Simulation summary

In3Ga3AsP5 (space group Cm) / MACE-MPA-0 (machine-learned potential) / E_form -0.28 eV per atom
cadmium metasilicate (space group C2/m) / PBEsol / ρ 6.317 g cm⁻³ / mean nearest-neighbour distance 1.852 Å / unit-cell edge length a 11.61 Å / b-axis lattice constant 2.850 Å / unit cell dimension c 6.015 Å / conventional unit cell angle β 95.37 degrees; vs expt.: CdSiO3 (P21/c): density 5100 kg/m³
Ga3P2As (space group Imm2), (010) surface, 17.5 Å film / LDA / conduction band minimum below the vacuum level 4.51 eV
SnSi4C3Ge2 (space group R3m), germanium-site arsenic (site 1 of 2), substituted fraction x = 1/8 / PBE / DOS near E_F (about ±0.4 eV) 0.146 states/eV per atom
Ge2Si5 (space group C2/m), neutral germanium vacancy (next to 1 Ge and 3 Si), supercell size: 42 atoms, chemical potential limit: Si-rich / SevenNet-0 (machine-learned potential) / E_f 2.13 eV
BiSb3S4Br4 (space group Pm) / r2SCAN+D3(BJ) (remark: doubtful: it includes the strain energy of another functional's geometry) / E_form -0.67 eV per atom
Au3In (space group Pmmn) / LDA / E_form -0.17 eV per atom
TiTaAl2 (space group C2/m), neutral titanium vacancy (next to 8 Al, 2 Ta and 2 Ti), 36-atom supercell, referenced to the pure elements / PET-OMat-S (machine-learned potential) / E_f 2.03 eV
ordered Mg0.8Cd0.2S (space group I-4m2), (100) slab, t_film = 6.0 Å / PBEsol / conduction band minimum below the vacuum level 3.40 eV
Ca4ZnO5 (space group I4/m), (110) slab, t_film = 5.3 Å / rigid-ion Morse (force field) / surface formation energy 1.28 J/m^2
copper(I) sulfide, slab cut parallel to the (001) plane, thickness ~8 Å, Li replacing the outermost Cu atoms / PBEsol / conduction band minimum below the vacuum level 2.61 eV
cuprous oxide (space group Pn-3m), neutral copper vacancy, supercell size: 24 atoms, chemical potential limit: O-rich / PBE / E_f -0.13 eV
In3PAsSb, slab cut parallel to the (100) plane, t_film ≈ 9 Å, surface ∥ parent {100}_tet, Bi replacing the outermost As / HSE06@PBE / IP 4.52 eV
Co5Pt (space group P2/m), (001) slab, t_film = 12.2 Å / PBEsol / mean nearest-neighbour distance 2.443 Å / separation of the film's two opposite outermost atomic planes 10.28 Å / shortest interatomic contact 2.394 Å
Tl3AsSeS2 (space group Cm) / PBE (remark: doubtful: the cell and its end members may not have kept one structure) / enthalpy of mixing ΔH_mix from the R3m end members Tl3AsS3 and Tl3AsSe3 0.454 meV per atom
Hg4Zn6Te5SSe4 (space group Pm) / PBE / V/N 28.9 Å3/atom
strontium plumbate (space group Imma) / LAK (remark: doubtful) / directionally averaged hole effective mass (harmonic mean) 0.849 m_e
MoAl2 (space group P4/mmm), neutral molybdenum vacancy, in-plane strain: +0.75% biaxial, plane: (001), cell size: 48 atoms, μ_Mo at the Mo-rich limit / PET-OMAD-S (machine-learned potential) / E_f 1.59 eV
Pd2Al3 (space group C2/m), -1.5% biaxial strain in the (11-20) plane / revPBE / DOS near E_F (about ±0.4 eV) 0.250 states/eV per atom
GaAl2N3 (space group P3m1), aluminum-site silicon (site 2 of 2), substituted fraction x = 1/8 / PBE+D3(BJ) (remark: doubtful) / M_tot per cell 0.003 Bohr magnetons / highest spin magnetic moment among all atomic sites 0.001 Bohr magnetons
D023 zirconium trialuminide (space group I4/mmm), aluminum-site zinc (site 2 of 3), 16.7% Zn doping / r²SCAN / unit-cell edge length a 4.007 Å / unit cell dimension c 17.04 Å / average of the 12 shortest interatomic distances from the doping site 2.902 Å / relative variation of the volume per atom -0.606 %
Bi2SeTe2 (space group R3m), sheet, 1 layer / HSE06@PBE (remark: doubtful) / IP 6.15 eV
ordered Hf0.5Ti0.5Si2 (space group Amm2), neutral titanium antisite on the silicon site (site 1 of 4), 30-atom supercell, referenced to the pure elements / SevenNet-l3i5 (machine-learned potential) / E_f -0.14 eV
tantalum digermanide (space group Fddd), (001) slab, t_film = 8.9 Å / PBEsol / surface formation energy 1.84 J/m^2
Zn3NiTiSiO8 (space group R3m) / rigid-ion Morse (force field) / transverse wave speed c_T in a polycrystalline solid 3.959 km/s / Θ_D (elastic) 610.5 K
rock salt silicon carbide / PBE / bulk elastic modulus 246 GPa; vs expt.: SiC (zinc blende (3C, beta), F-43m): bulk modulus 225 GPa (quoted earlier experiment)
BiSbTe3 (space group C2/m) / PBE+D3(BJ) (remark: doubtful: the gap is so narrow that the bands may be crossed or inverted) / calculated E_g 0.08 eV
bcc indium, (111) slab, t_film = 4.3 Å / PBE (remark: doubtful: it includes the strain energy of another functional's geometry) / surface formation energy 0.39 J/m^2; vs expt.: In (I4/mmm): mean surface energy 0.674 J/m² (high temperature, near melting point)
AlB2-type lutetium diboride (space group P6/mmm), (11-20) slab, t_film = 9.6 Å / MACE-MPA-0 (machine-learned potential) / surface formation energy 2.53 J/m^2
Ga3AsSb2 (space group I-4m2) / r²SCAN / calculated lowest direct band-gap energy E_dir 0.283 eV
CdHgSSe (space group R3m), (11-20) slab, t_film = 4.3 Å / r²SCAN / conduction band minimum below the vacuum level 3.97 eV
Ga6P5As (space group C2), (100) surface, 5.9 Å film / HSE06@PBE / IP 5.69 eV